DFT results

Crystal, Space group, System, experiment, Functional, Remark, Result
ordered Hf0.5Ti0.5S2, P2/m, -, -, HSEsol, -, calculated band gap 0.74 eV
Co3Ga (0001), P63/mmc, 6.1 Å slab, -, WC, -, work function Φ 4.75 eV
ordered AlAs0.75P0.25, P-43m, "neutral H_i center, calculated in a cell of 32 atoms", -, r2SCAN, -, maximum host-atom displacement Δr_max 0.498 Å
YF3 (yttrium fluoride), Pnma, -, -, PBE0@PBE, -, calculated lowest direct bandgap 10.88 eV
IrCo2Ga3, P4/mmm, -, -, PET-OMat-S (machine-learned potential), -, bulk elastic modulus 182 GPa
Ru3AlSi2, P-3m1, -, -, PET-OMAD-S (machine-learned potential), -, bulk elastic modulus 233 GPa
2-manganese tetraphosphide, -, -, volume 14.61 Å³/atom (diffraction), PBEsol, -, atomic volume 14.2 Å³ per atom
TaWTe4, Cm, "nanosheet, 2 layers thick", -, PBE+D3(BJ), -, energy of cleavage 0.67 J/m^2
ordered Zr0.5Ti0.5N (11-20), R-3m, 6.2 Å slab, -, PET-MAD-S 1.6 (machine-learned potential), -, surface formation energy 2.90 J/m^2
tetragonal scheelite bismuth vanadate (0 0 1), -, 5.8 Å slab, -, HSE03, -, calculated band gap 3.70 eV
Pb5SnSe6 (0 1 0), C2/m, 19.3 Å slab, -, MS2, doubtful: it includes the strain energy of another functional's geometry, surface formation energy 0.40 J/m^2
Cd2HgS2Se, P3m1, "(11-20) surface, 8.5 Å film", -, RPBE, -, calculated lowest direct bandgap 1.512 eV
ordered Sc0.75In0.25N (1 1 0), P4/mmm, 9.1 Å slab, -, r2SCAN+D3(BJ)-ATM, -, electron affinity χ 2.60 eV
Sn2GeSi, P3m1, -, -, r2SCAN, -, density of electronic states g(E) within roughly 0.2 eV on either side of the Fermi level 0.198 states/eV per atom; average Fermi velocity 4.247 10⁵ m/s
MnP-type palladium monogermanide (0 1 0), -, 3.6 Å slab, -, PBEsol, -, work function Φ 4.80 eV
AuCu, Pmmn, -, -, PBEsol, -, density of electronic states g(E) within roughly 0.2 eV on either side of the Fermi level 0.272 states/eV per atom; average Fermi velocity 10.46 10⁵ m/s
YGaAl2O6, R32, -, -, PBE, -, me* 0.36 mₑ
ordered GeS0.5Te0.5 (0 1 0), Cm, 4.0 Å slab, -, PBE, -, surface formation energy 0.16 J/m^2
ordered Hf0.25Ti0.75Si2, Amm2, -, -, PBE, -, a-axis lattice constant 7.196 Å; b 3.585 Å; c-axis length 13.84 Å
GaAl2As3, P3m1, "neutral Al vacancy (site 1 of 2), under +1% of biaxial strain in the (0001) plane ({111} on the underlying cubic axes), 54-atom cell", -, HSE06, -, calculated energy of the lowest unoccupied state relative to the highest occupied state 0.213 eV; maximum atom-resolved spin moment 0.275 Bohr magnetons
TlBiSe2 (thallium bismuth selenide), R-3m, "neutral Bi_Tl center, pure-element reservoirs, 28-atom supercell", -, PBE, -, formation energy 1.37 eV
ScAlO3 (scandium aluminate), C2/m, "(1 0 0) facet, 18.5 Å slab", -, PBE, -, electron affinity χ 2.32 eV
hexagonal gallium phosphide (11-20), -, 9.6 Å slab, "GaP (F-43m): surface energy 2 J/m² (single crystal, (111) face, indentation bend fracture)", PET-OMat-S+D3(BJ) (machine-learned potential), -, surface formation energy 0.94 J/m^2
ordered Cd0.2Mg0.1Zn0.7Te, Pm, -, -, PBEsol, -, me* 0.08 mₑ
TaW2Mo2 (0 1 0), Fmm2, 4.5 Å slab, -, PBE, -, density of electronic states g(E) within roughly 0.2 eV on either side of the Fermi level 1.101 states/eV per atom
B2 AlPt (1 1 0), -, 8.7 Å slab, -, MACE-MPA-0 (machine-learned potential), -, surface formation energy 0.84 J/m^2
Cd3Hg3S3TeSe2, P31m, "(10-10) surface, 6.4 Å film", -, PBE, -, ionization potential (IP) 5.66 eV
ordered Hf0.5Zr0.5S1.5Se0.5, P3m1, -, -, PBE+D3(BJ), -, a-axis lattice constant 3.645 Å; c-axis length 11.64 Å
NiCu (1 1 0), C2/m, 7.1 Å slab, -, r2SCAN, -, net magnetic moment μ 0.28 μB per atom
Pd8SbI, P-4, -, -, PBE, -, atomic volume 17.7 Å³ per atom
HfSn3S8, R-3m, "Bi substituting for Sn, 1 in 6", -, PBEsol, -, calculated width of the largest electronic gap close to EF 0.275 eV; calculated energy of the lowest unoccupied state relative to the highest occupied state 0.000 eV
Si2CGe, Cm, "neutral V_Ge center (site 3 of 3), calculated in a cell of 36 atoms", -, PBE+D3(BJ), -, density of electronic states g(E) within roughly 0.4 eV on either side of the Fermi level 0.157 states/eV per atom